With HSE06, we obtain for MgBeSi2P4 (I-4, tetragonal) a calculated electronic band gap of 2.0 eV.

With G0W0 with spin-orbit coupling, we obtain for Mg2GaSbN4 (Pc, monoclinic) a calculated electronic band gap of 3.3 eV.

Calculations on SrCaGa4O8 (Imm2, orthorhombic) with HSE06 yield a calculated electronic band gap of 4.7 eV.

Calculations on B1 YN with DD-r²SCANH with spin-orbit coupling yield a calculated electronic band gap of 1.1 eV. When it is measured, the band gap is 1.5 eV.

With HSE06, we obtain for TlSc4N3 (P63/mmc) a calculated electronic band gap of 0.0 eV.

Calculations on Cs2AgAlCl6 (Fm-3m, cubic) with HSE06 yield a calculated electronic band gap of 3.8 eV.

Calculations on SrCuScTe3 (Cmcm, orthorhombic) with HSE06 yield a calculated electronic band gap of 1.0 eV.

With HSE06, we obtain for BeSiAsP (Cc, monoclinic) a calculated electronic band gap of 1.7 eV.

Calculations on Ge2Te (Cmcm) with r²SCAN+D4 yield a calculated electronic band gap of 0.0 eV.

With DD-r²SCANH with spin-orbit coupling, we obtain for CaMg2Bi2 (P-3m1, trigonal) a calculated electronic band gap of 0.8 eV.

Calculations on AsSe2 (C2, monoclinic) with r2SCAN yield a calculated electronic band gap of 1.4 eV.

With HSE06, we obtain for Mg8V5O16 (C2/m) a calculated electronic band gap of 1.1 eV.

Calculations on Ag2HgGeSe3S (Cm, monoclinic) with G0W0 with spin-orbit coupling yield a calculated electronic band gap of 0.7 eV.

With HSE06, we obtain for ZnSnSbP (Cc, monoclinic) a calculated electronic band gap of 0.9 eV.

Calculations on Ag2ZnSiSe4 (I-4) with G0W0 with spin-orbit coupling yield a calculated electronic band gap of 2.0 eV.

Calculations on FeSi-type RuGe (start: r²SCAN) with GW (G₀W₀@r²SCAN) yield a calculated electronic band gap of 0.3 eV. In experiments on it, the band gap is 0.15 eV (B20 cubic, ceramic, electrical resistivity).